DFT results

| crystal | space group | case | measured | method | remark | volume [Å³ per atom] |
|---|---|---|---|---|---|---|
| Ag3 As2 Cs1 Rb2 | R-3m | - | - | PET-MAD-S 1.6 (machine-learned potential) | - | 31 |
| Ba1 In2 | P6/mmm | - | - | PET-OMAD-S (machine-learned potential) | - | 33 |
| Al4 As2 Cd1 P2 S1 | Pm | -1.5% (001) biaxial strain | - | MACE-MPA-0 (machine-learned potential) | - | 22 |
| Ga2 In1 Pt2 Sc1 | P-3m1 | P = 2.5 GPa | - | MACE-MPA-0 (machine-learned potential) | - | 17 |
| Bi1 Ni1 Pd1 Sb1 Sr1 | P4/nmm | - | - | PBEsol | - | 22 |
| Pb2SnS3 | Pmmn | -1% biaxial strain in the (001) plane | - | PET-OMAD-S (machine-learned potential) | - | 25 |
| Cd4 Pb6 S5 Se4 Te1 | Pm | uniaxially strained by -3% along [100] | - | SevenNet-0 (machine-learned potential) | - | 27 |
| Ag1 Au2 Sb1 | P4/mmm | - | - | PBEsol | - | 21 |
| As1 Au1 C2 Zr4 | P-6m2 | - | - | r²SCAN | - | 17 |
| H1 K1 P1 | P1 | - | - | HSE06 | doubtful: two programs disagree under PBEsol | 26 |
| FePd3Ni2 | Cmmm | - | - | PBEsol | - | 13 |
| Au2 Pd1 | Cmmm | - | - | PBEsol | - | 16 |
| Ba1 In4 Ir1 Rh2 | R-3m | +1.5% (11-20) biaxial strain | - | HSE06 | - | 23 |
| MgIn2ZrN4 | Pmm2 | - | - | r²SCAN | - | 14 |
| Sr2Au3AlGe4 | P-4m2 | +1.6% uniaxial strain along [001] | - | PBEsol | - | 21 |
| Ti2MoCu6 | P6/mmm | at 4.5 GPa | - | r²SCAN | - | 13 |
| L12 VRh3 | - | - | volume 13.55 Å³/atom (diffraction) | r2SCAN+rVV10 | - | 13 |
| Al3 Cu1 Mo2 | P4/mmm | +1% (001) biaxial strain | - | r2SCAN+D3(BJ)-ATM | - | 15 |
| Rh1 Ru6 | R-3m | - | - | r²SCAN | - | 14 |
| LaTiNO2 | I212121 | - | - | r2SCAN+rVV10 | - | 12 |
| In5AsSb4 | Cmmm | - | - | r²SCAN | - | 28 |
| As6 Fe1 Pt1 | C2/m | - | - | PBEsol | - | 18 |
| WRh3 | Pm-3m | - | WRh3 (P63/mmc): volume 14.00 Å³/atom (diffraction) | r²SCAN | - | 14 |
| CH3N3O2S | P-1 | P = 1.5 GPa | CH3N3O2S (P-1) at ambient pressure: volume 11.45 Å³/atom (120 K, diffraction) | r2SCAN+D3(BJ) | - | 10 |